Simulation summary

MACE-MPA-0 (machine-learned potential) run on GeSiW [Amm2, No. 38] finished: Voigt–Reuss–Hill shear modulus = 159.8 GPa, E_Hill = 389.4 GPa
DFT-PBEsol run on zinc-blende GaAs [F-43m] finished: Voigt–Reuss–Hill shear modulus = 43.21 GPa, E_Hill = 107.3 GPa, elastic stiffness constant C11 = 109.4 GPa, elastic stiffness constant C12 = 49.16 GPa, elastic stiffness constant C44 = 55.00 GPa, Poisson's ratio ν_H in the Hill approximation = 0.242 [lab value: shear modulus = 46.6 GPa, Young's modulus = 119 GPa (single crystal), C11 = 118.8 GPa (zinc blende), C12 = 53.2 GPa (zincblende, single crystal, pure), C44 = 59.8 GPa (300 K), Poisson's ratio = 0.24]